Simulation summary

formula	symmetry	case	functional	calculated band gap [eV]	measured
Ba2SbAsO7	Imma	-	AM05	0.9	-
AgCuHgGeSe4	I-4	ε_biax = -1% in the (100) plane	PBEsol	0.0	-
kesterite Ag2ZnSiS4	-	-	r2SCAN+D3(BJ)-ATM	2.2	Ag2ZnSiS4 (Pc): optical gap = 3.28 eV
InAl4N2As3	I-4m2	-	M06-SX	0.0	-
Cu2CdSiSSe3	Cm	uniaxial [100] strain of +0.8%	r2SCAN+rVV10	0.9	-
LaY2LuO6	P3m1	(0001) biaxial strain, ε∥ = -1.5%, ε⊥ = 0	HSE06	5.5	-
Ru4NiPd3P4	P-43m	-	PBEsol+DMFT	0.0	-
ordered In0.25Ga0.25Al0.5N	R3m	-	HSE06	2.2	-
K3TaS4	I-43m	-	HSE06	3.5	-
ordered Mg0.75Zn0.25O	Pmmm	ε_biax = -2.4% in the (001) plane	vdW-DF2	3.0	-
beta-YPS	-	-	RS-DDH	8.0	-
CsRb2At3	P-3m1	ε_biax = -0.5% in the (0001) plane	MS0	3.6	-
AlN	P42/mnm	at 12 GPa	r²SCAN	4.9	AlN (P63mc) at ambient pressure: band gap = 6.1 eV (direct)
Ti3S2Se4	P3m1	+0.5% biaxial strain in the (0001) plane	rVV10	0.0	-
Zn4TeSeCl4	C2/m	-	r2SCAN+D3(BJ)	0.0	-
thallium iodate	R3m	-	HSE06	4.1	-
NaS	R3m	-	HSE06	2.3	-
Te2Se	R3m	ε_biax = +2.4% in the (0001) plane	r2SCAN+rVV10	0.3	-
SnB2O3H2	P31m	-	RS-DDH+SOC	4.2	-
Na2ZnSnS4	I-42m	-	B3LYP	2.7	Na2ZnSnS4 (tetragonal, I-4): band gap = 3.1 eV
Sr2ScSbO6	Fm-3m	-	r²SCAN	4.7	-
tetragonal LaVO4	I41/amd	-	PBEsol+U	3.2	LaVO4 (monoclinic monazite, P21/c): band gap = 3.5 eV (powder)
ordered Ge0.2Si0.8	R-3m	-	PBEsol	0.4	Ge0.2Si0.8 (alloy, amorphous): optical gap = 1.62 eV (film, hydrogenated (a-Si1-xGex:H), glow discharge)
ordered Sc0.75Al0.25N	Pm-3m	at p = 2 GPa	LC-ωPBE	6.3	-
hexagonal Gd2O3	P-3m1	+1.12% shear strain between [1-100] and [0001]	PBEsol+SOC	2.9	unstrained Gd2O3 (Ia-3): band gap = 5.3 eV (approximate)
elemental chlorine	P2_1/c	-	TASK	2.8	-
MoAl2Cu	Pmmm	at the lattice parameters of MoPt2Cu	WC	0.0	-
α-SnSe	Pnma	-	rVV10	0.6	band gap = 0.99 eV (orthorhombic (GeS-type, Pnma), single crystal, 20 K, x-polarised optical absorption)
ordered Si0.5Ge0.5	P-3m1	-	HSEsol	0.7	Si0.5Ge0.5 (alloy, amorphous): optical gap = 1.45 eV (film, hydrogenated a-Si,Ge:H, about 50 at.% Ge, glow discharge, Tauc plot)
RbClF6	R-3m	-	HSE06	4.5	-
PtAu5	C2/m	at 12 GPa	HSE12	0.0	-
MgIn2Se4	R-3m	-	HSE06+D3(BJ)	1.3	-